Simulation summary

trigonal SnSi3 (space group P3m1, No. 156), Sn_i^0 defect, Sn-rich limit, 36-atom supercell; DFT-LDA (remark: doubtful: it includes the strain energy of another functional's geometry); defect formation energy 1.6 eV
γ-TeO2 (space group P212121, No. 19); PET-OMat-S (machine-learned potential); volume 17 Å³/atom; vs expt.: volume = 15.23 Å³/atom (diffraction)
beta-InGaO3; HSE06@PBE; calculated band gap 3.4 eV; vs expt.: band gap = 3.3 eV (β-Ga2O3 type, approximate)
trigonal Al2AsP (space group P3m1, No. 156), Cd_Al defect (site 5 of 6), on 1 of 18 sublattice sites; PBE+D3(BJ) (remark: doubtful: it includes the strain energy of another functional's geometry); substitution energy 1.7 eV